First-principles data

- YInCO (R-3m): MACE-MPA-0 (machine-learned potential) Hill-averaged shear modulus GH 54.22 GPa, Young's modulus (Voigt–Reuss–Hill average) 142.0 GPa, elastic constant C11 213.7 GPa, elastic constant C12 77.48 GPa, elastic constant C13 81.51 GPa, elastic constant C33 209.0 GPa
- EuLaZn3In (P3m1): DFT (PBEsol) magnetic moment per atom 1.20 μ_B/atom
- Ba1 S2 Sn1 (Pm, monoclinic): DFT (PBEsol) mean atomic volume 27.1 Å3/atom; vs experimental value: Ba1 S2 Sn1 (P21/c): volume = 28.57 Å³/atom (diffraction)
- In1 Li1 Nb1 Rh1 (F-43m, cubic): DFT (PBEsol) (remark: without LO-TO splitting) highest-frequency Γ mode without LO–TO splitting 415 cm-1
- Ti2Pt2TlSb (I-42d): DD-RSH-CAM computed minimum vertical band gap 0.919 eV
- N4 Ti1 V1 Zr2 (P3m1, trigonal): vdW-DF3-opt2 E_f -1.63 eV atom⁻¹
- YNi4Ge (Cmmm): PET-OMat-S (machine-learned potential) bulk elastic modulus 143 GPa
- Al1 C1 Ti2 (R3m, rhombohedral): DFT (r2SCAN) intrinsic resistivity at 300 K 14.0 μΩ-cm; vs experimental value: Al1 C1 Ti2 (P63/mmc): resistivity = 39 μΩ cm (300 K)